| Formula | Space group | System | Method | Remark | Theoretical bandgap energy [eV] | measured |
|---|---|---|---|---|---|---|
| Mg2Zn3STe4 | R3m | (11-20) surface, 8.6 Å film | HSE06 | - | 2.88 | - |
| CaIr2Sn2 | P4/nmm | (110) surface, 8.7 Å film | LDA | - | 0.00 | - |
| Cu$_{2}$SiSSe$_{2}$(100) surface | Cmc2$_{1}$ | 11.4 Å thick | PBEsol | - | 1.24 | - |
| YbPdZn | - | (001) slab, thickness ≈ 8 Å | HSE06 | - | 0.00 | - |
| TaRh(101) surface | P4/mmm | 9.1 Å thick | HSE06 | - | 0.00 | bulk TaRh (phase not stated): band gap = 0 eV (a metal, no gap) |
| Mg$_{4}$La$_{2}$PtAg(010) surface | Amm2 | 11.0 Å thick | HSE06 | - | 0.00 | - |
| K4Au2PBi | Amm2 | - | r2SCAN0 | - | 2.32 | - |
| LaNi$_{2}$BiSb(100) surface | P4/nmm | 6.8 Å thick | PBEsol | - | 0.00 | - |
| Ca4PbTe5 | I4/mmm | (100) surface, 9.0 Å film | vdW-DF2 | - | 1.15 | - |
| NbRu$_{5}$Al$_{4}$(110) surface | P4/mmm | 4.3 Å thick | HSE06 | - | 0.00 | - |
| YBiS | P4/nmm | - | HSE06 | doubtful | 0.29 | - |
| NbW2Mo3 | Cmmm | (010) surface, 4.7 Å film | HISS | - | 0.00 | - |
| HfTi2Fe3Ir2RhGa3 | Cm | - | HISS | - | 1.47 | - |
| HfZrSe$_{4}$ | P2/m | - | v2-sregTM | - | 0.46 | - |
| ZrRh | Cmcm | - | r2SCAN | - | 0.00 | ZrRh (phase not stated): band gap = 0 eV (a metal, no gap) |
| Ti2GaGe3 | Pm | - | OFR2 | - | 0.00 | - |
| BeCd$_{3}$TeSe$_{3}$ | R3m | - | HSE06 | - | 1.89 | - |
| TiVRhGa(110) surface | F$\bar{4}$3m | 4.3 Å thick | HSE06 | - | 0.00 | - |
| YTaN$_{2}$O | Pmc2$_{1}$ | - | HSE06 | - | 3.64 | YTaN2O (alloy, Pnma): band gap = 2.1 eV (diffuse reflectance) |
| Sc$_{4}$SbTe$_{2}$S$_{2}$ | C2/m | - | LDA | - | 0.00 | - |
| SrAs(11$\bar{2}$0) surface | P$\bar{6}$m2 | 14.4 Å thick | r2SCAN | doubtful: the gap is so narrow that the bands may be crossed or inverted | 0.11 | - |
| Y2Pd2Cu3 | C2/m | (110) surface, 7.7 Å film | PBEsol | - | 0.00 | - |
| Pb$_{5}$SnS$_{4}$Se$_{2}$ | P$\bar{3}$m1 | - | r2SCAN | - | 0.44 | - |
| Fe$_{8}$Co$_{2}$Si(001) surface | C2/m | 11.9 Å thick | PBEsol | - | 0.00 | - |
| TaVW$_{4}$(110) surface | P4/mmm | 8.9 Å thick | HSE12+SOC | - | 0.00 | - |
| V$_{6}$W$_{5}$Mo(001) surface | Immm | 19.3 Å thick | PBEsol | - | 0.00 | - |
| Ta$_{8}$CuAuAl$_{2}$ | P422 | - | PBEsol | - | 0.00 | - |
| Ga$_{3}$AlSeTe$_{5}$(010) surface | Cm | 8.3 Å thick | r2SCAN+rVV10 | - | 1.59 | - |
| MgRuGa | - | (100) slab, roughly 10 angstroms thick, using the ordered phase's crystallographic axes, outermost gallium atoms replaced by indium | PBEsol | - | 0.00 | - |
| Rb2PdF3Cl | Amm2 | (110) surface, 5.3 Å film | HSE06 | - | 3.64 | - |
| YSc$_{2}$Te$_{4}$ | C2/m | - | HSE06 | - | 0.00 | - |
| Cu$_{9}$Al$_{2}$In | Immm | - | HSEsol | - | 0.00 | - |